DFT results

Within r2SCAN0, brownmillerite Co2Sr2O5 (Ima2) is found to have a calculated least direct gap of 3.98 eV.
Within DFT-LDA, thenardite-type cadmium orthosilicate is found to have a calculated least direct gap of 1.83 eV.
cubic CaTiO3 (Pm-3m) was studied in optB86b-vdW, where its calculated least direct gap equals 2.36 eV. Experimentally, CaTiO3 (orthorhombic perovskite, Pnma) has a smallest direct gap of 3.5 eV (Gamma-Gamma, approximate).
Within DFT (PBEsol), Bi4Pd3Ce3 (I-43d) is found to have a calculated least direct gap of 0.27 eV.
Within DD-RSH-CAM with spin-orbit coupling, cesium bismuth bromide perovskite (structure relaxed with r2SCAN+rVV10) is found to have a calculated least direct gap of 3.32 eV. In the lab, Cs3Bi2Br9 (P-3m1) shows a band gap of 2.5 eV.
Within PBE0, cesium tin(IV) iodide (Fm-3m) (structure relaxed with r2SCAN+rVV10) is found to have a calculated least direct gap of 1.43 eV.
Within G0W0@r2SCAN, tetragonal thallium monosulfide (I4/mcm) (structure relaxed with r2SCAN+rVV10) is found to have a calculated least direct gap of 1.86 eV. When TlS (TlS II, α-NaFeO2 type, R-3m) is measured, the optical gap is 1.0 eV (298 K, metastable high-pressure phase, measured at ambient pressure; approximate, ±0.1 eV, optical absorption).
Within DFT (PBE), FeBaF4 (Cmc2_1) is found to have a calculated least direct gap of 0.54 eV.
Within r2SCAN0, YAH (yttrium orthoaluminate) is found to have a calculated least direct gap of 6.97 eV.
Within MS2, osmium sesquisilicide (Pbcn) is found to have a calculated least direct gap of 0.94 eV. In experiments on it, the band gap is 2.3 eV (direct, approximate).
Within PBE+D3, BiSbTeSe2 (R3m) is found to have a calculated least direct gap of 0.34 eV. In experiments on BiSbTeSe2 (alloy, R-3m), the band gap is 0.16 eV (300 K, onset of infrared transmittance).
Within HSEsol, Gd3Ga5O12 (Ia-3d) is found to have a calculated least direct gap of 5.23 eV. Experimentally, it has a band gap of 5.7 eV (garnet, 298 K).
Ba2B6O13H4 (P2_1) was studied in r2SCAN0, where its calculated least direct gap equals 8.37 eV.
Within r2SCAN0, Cd12Ge17B8O58 (P-4) (geometry optimized with r2SCAN) is found to have a calculated least direct gap of 5.13 eV.
Within HSE06 hybrid DFT, lithium thiogermanate (Pnma) is found to have a calculated least direct gap of 3.74 eV. Experiment gives Li4GeS4 (Pnma) a band gap of 4.13 eV (orthorhombic).
Within DFT (PBEsol), Rb(H2SeO3)(HSeO3) (P212121) is found to have a calculated least direct gap of 4.24 eV. In experiments on it, the optical gap is 4.84 eV (single crystal, 293 K, optical absorption edge).